## FeOCl-type hafnium nitride chloride
PET-OMat-S+D3(BJ) (machine-learned potential) results
ΔE_f: -2.07 eV atom⁻¹

## VTiP4O14 in P1
PBE+U results
maximum local spin moment: 1.012 μ_B

## (001) theta-alumina surface, 11.0 Å thin film
PBE results
ionization energy: 6.55 eV

## SnHfSe4 in C2
r2SCAN+rVV10 results
remark: doubtful
hole effective mass m_h* harmonically averaged over directions: 0.668 mₑ

## B19 MoIr in Pmma
PET-MAD-S 1.6 (machine-learned potential) results
ΔE_f: -0.31 eV atom⁻¹

## Hf2TiGeO8 in Pmmm
PBEsol results
remark: doubtful: it includes the strain energy of another functional's geometry
ΔE_f: -2.91 eV atom⁻¹

## Ba2SrSnHf4O12 in I4/mmm
MACE-MPA-0 (machine-learned potential) results
remark: doubtful: the cell and its end members may not have kept one structure
BaSrHf2O6–BaSnHf2O6 mixing energy (P4/mmm endmembers as reference): 0.950 meV per atom

## NiCoSi4 in R-3m
LAK results
N(E) within ~0.4 eV of E_F: 0.168 states/eV per atom

## chalcopyrite copper gallium diselenide
MACE-MPA-0 (machine-learned potential) results
average volume per atom: 22.7 A^3/atom
expt.: volume = 21.76 Å³/atom (293 K, diffraction)

## AlBN2 in Imm2
PBE+D3(BJ) results
average volume per atom: 9.6 A^3/atom

## indium antimonide-I
r²SCAN results
lattice parameter a: 6.556 angstrom
mass per unit volume: 5.578 g/cm3
mean NN distance: 2.839 angstrom
smallest interatomic separation: 2.839 angstrom
expt.: a = 6.478 Å (zincblende), density = 5.7751 g/cm³ (zincblende, 300 K)

## tungsten disulfide, neutral tungsten vacancy defect in a sheet, supercell of 36 atoms
PBEsol results
calculated largest eigenvalue gap in the neighborhood of the Fermi level: 0.683 eV
calculated HOMO-LUMO gap: 0.231 eV